HfCo5NiGe6 [Cmm2] | vdW-DF-cx (remark: doubtful: the result may owe much to the strain of another method's geometry) | net spin moment: 0.02 μB/atom
Cu2PbSiSe4 [I-4, No. 82] | PET-OMat-S+D3(BJ) (machine-learned potential) | C11: 63.04 GPa | C12: 45.22 GPa | C13: 48.62 GPa | C33: 72.55 GPa | C44: -42.01 GPa
TiCu [R-3m, No. 166] | EAM (force field) (remark: doubtful: it relaxed to a cell whose proportions differ from the given one's by over 8%) | C44: 32.57 GPa | ν_VRH: 0.355 | aggregate compressional wave velocity V_P: 4.578 km s⁻¹ | speed of sound (shear waves, polycrystal): 2.171 km s⁻¹ | Debye temperature from elastic constants: 294.7 K [measured: Cu0.5Ti0.5 (alloy, amorphous): Debye temperature = 326 K (calorimetric, melt-spun ribbon, from low-temperature T^3 term, pulse calorimetry); TiCu (amorphous): Poisson's ratio = 0.36 (293 K)]
YAlO3 [R-3c, No. 167], +1.5% axial strain along [0001] at fixed cross-section | DFT (PBEsol) | average distance from each atom to its closest neighbor: 1.963 Å | minimum first-shell coordination distance d_min of Y: 2.230 Å | maximum first-shell bond length around yttrium: 2.230 Å
Ba2TiSnO6 [P4/mmm, No. 123] | revPBE | calculated minimum direct energy gap: 2.162 eV
α-cristobalite SiO2 [P41212], at 1.5 GPa | DFT (PBEsol) | lattice parameter along the a axis: 4.897 Å | lattice parameter c: 6.743 Å | volumetric mass density: 2.468 g/cc | average distance from each atom to its closest neighbor: 1.621 Å | minimum first-shell coordination distance d_min of Si: 1.621 Å | maximum first-shell bond length around silicon: 1.622 Å [measured: SiO2 (cristobalite, P41212) at ambient pressure: density = 2.3 g/cm³ (listed as specific gravity); SiO2 (low cristobalite, P43212) at ambient pressure: a = 4.97, c = 6.93 Å]
AuAgI2 [R3m, No. 160] | DFT (PBEsol) | heat of formation: -0.19 eV per atom
Ga2LuAlO6 [R3, No. 146] | MACE-MPA-0 (machine-learned potential) | Hill shear modulus: 76.91 GPa | E_Hill: 201.5 GPa | C11: 325.6 GPa | C12: 162.1 GPa | C13: 100.2 GPa | C33: 246.9 GPa
Ti3Co3Ge2Si [P-6, No. 174], (10-10) plane strained biaxially by -1.5% | DFT (PBE) | net spin moment: 0.08 μB/atom
MgGeN2 [P3m1, No. 156], pressurized to 8 GPa | HSE06@PBE | calculated band gap E_g: 1.79 eV [measured: MgGeN2 (Pna21): band gap = 4.28 eV (film, optical transmittance)]
Li2HfWO6 [P4/m] | r2SCAN meta-GGA | V/N: 11.5 Å³ per atom
Li2TaNbO6 [P4/mmm, No. 123] | DFT (PBE) | heat of formation: -2.52 eV per atom